crystal; symmetry; case; measured; theory; remark; theoretical Eg [eV]
wurtzite MnTe; P63mc; +2% biaxial strain in the (10-10) plane, other dimensions held; MnTe (P63mc): band gap 2.5 eV (film, 100 nm, Tauc plot from transmittance and reflectance); LAK; not the ground state; 0.80
Hf2TaZrS8; No. 156; -; -; HSE06; -; 0.00
C24H15F6O8PSe8; No. 2; lattice fixed to that of C24H15F6O8PS8; -; LDA; -; 0.00
Mg3Pd4Ga2; P-3m1; +2.4% biaxial strain in the (0001) plane; -; HSE06; -; 0.00
WTiSn2Se8; C2/m; -; -; HSE06; -; 0.00
Ra4SrTe5; No. 166; lattice fixed to that of Ba4SrTe5; -; PBEsol; -; 1.46
WCrO6; No. 129; -; -; LAK; -; 0.00
YMnFeSi2; F222; F222 order; -; optPBE-vdW; -; 0.00
PbZn2O3; No. 71; lattice fixed to that of BaZn2O3; -; PBEsol; -; 1.36
Ir2Ni4In2C; No. 123; -; -; LDA; -; 0.00
RhSn2; No. 62; +3.6% [001]/[100] shear strain; unstrained RhSn2 (C16, I4/mcm): band gap 0 eV (a metal, no gap); PBEsol; -; 0.00
FeIr3; No. 221; -; -; PBEsol+DMFT; -; 0.00
C5P4; No. 161; -; -; HSE06+D3(BJ); -; 3.43
plutonium diselenide; No. 129; +1.5% equibiaxial strain in (001); -; HSE06; -; 0.00
NiCuAl2; No. 123; -; -; HSE06; -; 0.00
AgCd2AlS4; Aem2; -; -; PBEsol; -; 0.93
Tl3WO3F3; R3; -; -; PBEsol; -; 3.25
CuCoSnSe4; No. 74; -; -; HSE06; -; 0.71
C4H5IN2O; P-1; at 8 GPa; -; optB86b-vdW; -; 3.13
CdMnSe2; No. 8; -; -; r²SCAN; -; 1.46
Co8P8Te5Se3; No. 1; -2% equibiaxial strain in (001); -; evGW0@r²SCAN; -; 1.20
In7P3As3Sb; No. 44; +2.25% [100]/[001] shear strain; -; HSE06; -; 0.49
Sc2GeO5; No. 15; +1% axial strain in the [010] direction; -; HSE06; -; 6.14
C11H7N; P21; +2.25% biaxial strain in the (001) plane; -; HSE06+D3(BJ); -; 3.42